Simulation summary

Q: What does r²SCAN give for Sr2Ni3PdSb4 (P-4m2)?
A: The quadrupole coupling size (Pd) is 13.7 MHz and the highest NQR line (Pd) is 4.10 MHz.

Q: What does r²SCAN+rVV10 give for LaInBi2 (P4/mmm)?
A: The permittivity at 633 nm (ε1) is -4.1 and the permittivity at 633 nm (ε2) is 14.

Task: estimate the r²SCAN result for SrIr2As2 (P3221).
Answer: distance to the next valence band 0.29 eV

Q: What does r²SCAN+rVV10 give for PrSbTe (P4/nmm)?
A: The absorption of a small sphere in water (400 to 700 nm) is 14 μm²/μm³ and the absorption of a small sphere in water (700 to 1350 nm) is 8.0 μm²/μm³.

Task: estimate the r²SCAN result for Y2Si3O3N4 (P-421m).
Answer: elastic constant (C11) 325 GPa, elastic constant (C12) 126 GPa, elastic constant (C13) 87.9 GPa, elastic constant (C33) 293 GPa, elastic constant (C44) 86.6 GPa and elastic constant (C66) 128 GPa

Q: What does HSE give for W2Te3Se (Pm)?
A: The calculated band gap is 0.00 eV.

Task: estimate the HSE result for CaAcMo2O8 (I-4).
Answer: calculated band gap 1.26 eV

Task: estimate the r²SCAN+rVV10 shifted to the HSE06 gap result for Na2CdPuSe4 (P2/m).
Answer: calculated onset above band gap 0.24 eV, onset of direct absorption at 10 per μm 1.51 eV, direct absorption at 589 nm 8.9 per μm and efficiency of an ideal solar cell 0.5 μm thick by direct absorption 25.7 %

Task: estimate the r²SCAN+rVV10 result for CsRbRu2S4 (Cm).
Answer: electron mass (at 2° from c) 1.8 m_e, electron mass (at 2° from the normal to the bc plane) 5.3 m_e and electron mass (along b) 12 m_e

Q: What does r²SCAN give for YPtGa4 (Cmcm)?
A: The elastic constant (C11) is 164 GPa, the elastic constant (C12) is 60.2 GPa, the elastic constant (C13) is 92.0 GPa, the elastic constant (C22) is 206 GPa, the elastic constant (C23) is 56.3 GPa and the elastic constant (C33) is 134 GPa.

Task: estimate the r²SCAN result for TaFeRu2 (P4/mmm).
Answer: states at the Fermi level 0.29 per eV per atom

Q: What does r²SCAN+rVV10 give for Ag2HgSiSe4 (I-42m)?
A: The electron density of states mass is 0.084 m_e, the effective density of conduction states at 300 K is 6.1e+17 per cm³, the distance to the next conduction band is 2.20 eV, the hole mass is 0.89 m_e, the hole density of states mass is 2.6 m_e and the effective density of valence states at 300 K is 1e+20 per cm³.

Task: estimate the r²SCAN+U result for TlBa2Cu2CmO7 (Pmm2).
Answer: mean Bader basin volume (Tl) 19.7 Å³, mean Bader basin volume (Ba) 22.2 Å³, mean Bader basin volume (Cu) 10.1 Å³, mean Bader basin volume (Cm) 15.9 Å³ and mean Bader basin volume (O) 13.0 Å³

Q: What does r²SCAN give for Fe4Ni7Cu (P-1)?
A: The net magnetic moment is 1.38 μB per atom.

Q: What does r²SCAN give for BaMg3Pd (Pm-3m)?
A: The shear modulus is 19.8 GPa, the Young's modulus is 50.8 GPa, the Poisson ratio is 0.28, the density is 3.81 g/cm³, the hydrostatic bulk modulus is 38.8 GPa and the universal anisotropy index is 0.74.

Task: estimate the r²SCAN result for Ca2ZnAl (P4/mmm).
Answer: interband ε2 (0.5 eV) 81, interband ε2 (0.75 eV) 29, interband ε2 (1 eV) 11, interband ε2 (1.25 eV) 7.6, interband ε2 (1.5 eV) 9.0 and interband ε2 (2 eV) 12

Q: What does r²SCAN+rVV10 give for PtIr2Te6 (C2/m)?
A: The states at Fermi level with spin-orbit coupling is 0.33 per eV per atom.

Task: estimate the r²SCAN+rVV10 shifted to the HSE06 gap result for HgPdSe2 (C2/m).
Answer: refractive index at long wavelengths 3.40, electronic permittivity 11.5, refractive index at 589 nm 4.67, birefringence at long wavelengths 0.406, birefringence at 589 nm 1.132 and onset of direct absorption at 1 per μm 1.95 eV

Task: estimate the r²SCAN result for CaCu4Zn (F-43m).
Answer: mean Bader basin volume (Ca) 12.1 Å³, mean Bader basin volume (Cu) 14.7 Å³ and mean Bader basin volume (Zn) 16.7 Å³

Q: What does r²SCAN+U give for CsHgUBr6 (P-31c)?
A: The electrons per atom (filled shells, Cs 5p) is 6.0, the band centre from the valence band top (filled shells, Cs 5p) is -7.88 eV, the electrons per atom (filled shells, Hg 5d) is 10, the band centre from the valence band top (filled shells, Hg 5d) is -4.10 eV, the electrons per atom (filled shells, U 6d) is 2.5 and the electrons per atom (filled shells, U 5f) is 2.7.

Q: What does r²SCAN+rVV10 give for C18H8S6 (P21/c)?
A: The volume is 12.3 Å³ per atom.
Measurements on it find a volume of 12.50 Å³/atom (113 K, diffraction).

Task: estimate the r²SCAN result for LaAu3Ge2 (C2/m).
Answer: electrons per atom (filled shells, Ge 4s) 1.6, band centre from the Fermi level (filled shells, Ge 4s) -8.76 eV, electrons per atom (filled shells, Ge 4p) 3.0 and band centre from the Fermi level (filled shells, Ge 4p) -3.45 eV

Task: estimate the r²SCAN result for AuCu3-type NdPt3.
Answer: mean Bader basin volume (Nd) 15.3 Å³ and mean Bader basin volume (Pt) 19.2 Å³

Q: What does r²SCAN give for Zr2CTe (P63/mmc)?
A: The calculated band gap is 0.00 eV.